Computed values

Compound & Symmetry & System & Theory & Result & measured \\
\hline
Ga2Ge2SeTe & R3m & - & r2SCAN+D4 & formation energy -0.4 eV/atom & - \\
GaGe2SbTe6 & P312 & - & r2SCAN+rVV10 & calculated band gap 0.1 eV & - \\
Co3Ge3IrSb6Te3 & R-3 & temperature: 300, bands: hse06, carriers: electrons, doping: 19 & strained cells' levels (r2SCAN, without spin-orbit coupling) & electrons' deformation potential 2.4 eV & - \\
chalcopyrite P2SnZn & I-42d & - & r2SCAN meta-GGA & lattice thermal conductivity in its best direction at 300 K by the Boltzmann equation in r2SCAN 38.85 W/(m K) & - \\
RhTa5O10F8 & P-1 & - & r2SCAN+rVV10 & density 6.76 g/cm³; energy above competing phases 93 meV/atom; cohesive energy 6.42 eV/atom & - \\
CoPd2 & Immm & - & r2SCAN meta-GGA & largest atomic moment 2.28 μB; magnetisation 0.77 T; size of the spin polarisation at Fermi level 59 %; lead of parallel spins over the best other order 70 meV per magnetic atom & - \\
O2Zr & Pbcn & - & r2SCAN meta-GGA & volume 12 Å³/atom & O2Zr (P21/c): volume = 11.72 Å³/atom (diffraction) \\
Li2Ba3Zr(PO4)4 & P-1 & - & r2SCAN meta-GGA & net magnetic moment 0.0 μB/atom & - \\